DFT results

Q: What does r2SCAN meta-GGA give for BaCr₂Te₄ (P1̄) (remark: the magnetic order is undecided)?
A: The total magnetic moment per atom is 0.86 μB/atom.

Q: What does r2SCAN meta-GGA give for Ag₂PdO₂ (Immm)?
A: The cell volume per atom is 13.6 Å³ per atom.
Experimentally, Ag2PdO2 (Immm) has a volume of 13.56 Å³/atom (diffraction).

Q: What does r2SCAN meta-GGA give for Ti₉N (P3̄m1)?
A: The calculated electronic band gap is 0.00 eV.

Q: What does r2SCAN meta-GGA give for Ta2Zn4N (P312)?
A: The E_f is -0.27 eV/atom.

Task: estimate the HSE06 hybrid DFT result for LaAl25O38 (P-6m2).
Answer: cell volume per atom 9.2 Å³ per atom

Task: estimate the HSE06 hybrid DFT result for Cs₂FeVSe₄ (P4₂22).
Answer: calculated electronic band gap 1.74 eV

Task: estimate the r2SCAN meta-GGA result for LiCuMgSiS₄ (I4̄).
Answer: E_f -1.09 eV/atom

Task: estimate the DFT (PBEsol) result for Ta₂AsTe₂(0001) surface (R3̄m).
Answer: surface formation energy 0.05 J/m²

Q: What does r2SCAN+rVV10 give for CuGaGeP₃ (C2)?
A: The cell volume per atom is 18.7 Å³ per atom.

Task: estimate the r2SCAN+U result for Cu₂TcO₃ (P6₃/mcm).
Answer: maximum local magnetic moment 1.73 Bohr magnetons, magnetization 0.00 T and energy by which FM order is favored over the best competing order -11 meV per magnetic atom

Q: What does r2SCAN meta-GGA give for Y₃CuO₅ (P2₁/m)?
A: The E_f is -3.28 eV/atom.

Q: What does r2SCAN meta-GGA give for Ti2GeO6 (Ibam)?
A: The crystallographic density D_x is 2.83 g/cm³, the ΔE vs. competing phases is 119 meV per atom and the energy of cohesion is 6.07 eV/atom.

Task: estimate the r2SCAN+rVV10 result for Ca₂ScAsS₂ (P3m1).
Answer: crystallographic density D_x 3.34 g/cm³, ΔE vs. competing phases 33 meV per atom, energy of cohesion 5.13 eV/atom and D(E_F) 0.08 per eV per atom

Q: What does r2SCAN meta-GGA give for Co₇Ge₃(010) surface (C2/m)?
A: The workfunction is 4.69 eV.

Q: What does PBE0 give for Cs2LaF5 (Pnma)?
A: The E_f is -3.60 eV/atom.

Q: What does r2SCAN+rVV10 give for the (101) surface of Cu4AlTe5 (I-4)?
A: The surface formation energy is 0.54 J/m².